[PBEsol] CaCu3Si2 [P6/mmm]: E_form = -0.26 eV/atom
[MACE-MPA-0+D3(BJ) (machine-learned potential)] Cd2Hg3ZnS6 [Cm], under 4 GPa: volume = 23.2 Å3/atom
[r2SCAN+D3(BJ)] C6H4S4 [P21/c], under 3 GPa: harmonic average of the effective mass of holes over crystal directions = 1.571 mₑ
[SCAN] Na2Li2HfS2O2 [C2/m]: harmonic average of the effective mass of holes over crystal directions = 0.665 mₑ
[rev-vdW-DF2] ReSSe [P3m1]: lowest q = 0 optical phonon frequency ν_opt (minus sign if imaginary) = 15.89 cm⁻¹
[HSE12] Co4PtCu [Pmm2] (remark: doubtful: the cell isn't fully relaxed): mean density of states in a window of roughly ±0.2 eV centred on EF = 0.253 states/eV per atom, near-EF spin polarization = -9.30 %, maximum local spin moment = 2.459 μ_B
[PBEsol] FeCoPt2Ni4 [P-4m2]: volume = 11.8 Å3/atom
[PET-OMat-S (machine-learned potential)] WRu2Zn [P4/mmm], at the lattice parameters of WCo2Zn: Voigt–Reuss–Hill shear modulus = 92.55 GPa, Hill-averaged Young's modulus = 259.9 GPa, C11 = 611.7 GPa, C12 = 298.7 GPa, C13 = 447.7 GPa, C33 = 461.5 GPa
[r²SCAN] Mg2BeCd3Te6 [P3m1]: bulk modulus K = 41 GPa
[mBEEF] Ba3NbFe2S9 [P-3m1]: mean density of states in a window of roughly ±0.4 eV centred on EF = 0.450 states/eV per atom, near-EF spin polarization = -29.13 %, maximum local spin moment = 3.501 μ_B
[WC] Pd6Ag2B [Fm-3m]: volume = 14.5 Å3/atom
[r²SCAN] Al2VCr2N5 [R3m] (remark: doubtful): net magnetization = 0.40 μB per atom
[HSE06] Nb8Sn3AuC4 [Imm2], under 1.5 GPa: mean density of states in a window of roughly ±0.4 eV centred on EF = 0.386 states/eV per atom
[HSE06+D3] methane [I-43m], under 1 GPa (remark: doubtful: two programs disagree under rVV10): harmonic average of the effective mass of holes over crystal directions = 1.623 mₑ
[PBEsol+DMFT] Ba2FePbO6 [Fm-3m], under 9 GPa (remark: not the ground state): largest long-lived d-shell local moment in the paramagnetic state = 3.664 μ_B, maximum instantaneous local moment of a d shell = 3.837 μ_B
[rVV10] C30H12S4 [P-1]: bulk modulus K = 12 GPa
[revTPSS] SiC [P3m1], -2% biaxial strain in the (11-20) plane: theoretical Eg (direct) = 2.629 eV; vs measured: unstrained SiC (3C, F-43m): smallest direct gap = 6.0 eV (298 K)
[PBEsol] Ag3AsSe3 [R3c]: volume = 22.2 Å3/atom; vs measured: volume = 23.06 Å³/atom (diffraction)
[HSE06] V3AlN [Cmcm], on the lattice of V3GaN: mean density of states in a window of roughly ±0.2 eV centred on EF = 0.471 states/eV per atom
[r²SCAN] In3As2Sb [P-3m1]: volume = 24.7 Å3/atom
[HSE06] MnCo2Pt5Ni2 [P2/m] (remark: doubtful: the cell isn't fully relaxed): E_form = -0.51 eV/atom
[AM05] CoNi2Cu2 [P-3m1]: net magnetization = 0.52 μB per atom
[r²SCAN] Ba2ZrTiN4 [P4mm]: C33 = 127.4 GPa, C44 = 36.78 GPa, ν_VRH = 0.314, longitudinal acoustic velocity (polycrystalline average) = 5.460 km s⁻¹, aggregate shear-wave velocity VS = 2.841 km s⁻¹, Debye temperature from elastic wave velocities = 367.2 K
[r²SCAN] WAlS4 [C2/m]: median photon energy of the optical transitions = 2.302 eV
[PBEsol] Ni2Al3 [I4/mmm], +2.4% uniaxial strain along [100], other dimensions held: theoretical E_gap = 0.00 eV
[rVV10] C6H4ClNO2 [P-1], under 1.5 GPa: volume = 10.0 Å3/atom; vs measured: C6H4ClNO2 (P-1) at ambient pressure: volume = 11.04 Å³/atom (90 K, diffraction)
[OFR2] C4N5S3 [P-1], uniaxially strained by +2% along [010]: mean density of states in a window of roughly ±0.4 eV centred on EF = 0.186 states/eV per atom
[r²SCAN] V6PdPt [Pm-3], on the lattice of Ta6PdPt: theoretical E_gap = 0.00 eV
[r2SCAN+D3(BJ)] C5H10N2O6 [P21], at 6 GPa: first-shell O bond distance (max.) = 1.267 angstrom, dilatation ΔV/V = -17.28 %
[HSE06] CuZnHgBSe4 [I-4]: volume = 21.1 Å3/atom
[r²SCAN] Pb3SnS3Se [R3m] (remark: doubtful): harmonic average of the effective mass of holes over crystal directions = 0.115 mₑ
[r²SCAN] CoNi3Al2 [Pmmm], parallel magnetic moments: theoretical E_gap = 0.00 eV